formula	symmetry	method	remark	result	observed
SrZnO$_2$	Pnma	DFT-LDA	doubtful: this method may have relaxed the cell to another structure than the given one	V/N 12.6 Å³/atom	volume = 13.90 Å³/atom (diffraction)
CdGaAsS	R3m	GGA-PBEsol	-	calculated E$_{gap}$ 0.51 eV	-
ZrLiSi	P$\bar{6}$m2	HSE	-	C13 69.49 GPa; C33 184.3 GPa; C44 93.47 GPa; Hill-averaged Poisson ratio 0.194; longitudinal acoustic velocity (polycrystalline average) 7.021 km s⁻¹; polycrystalline shear wave velocity 4.327 km s⁻¹	-
BaAg$_2$Se$_2$	I4$_1$/amd	GGA-PBEsol	-	calculated E$_g$ (direct) 1.790 eV	-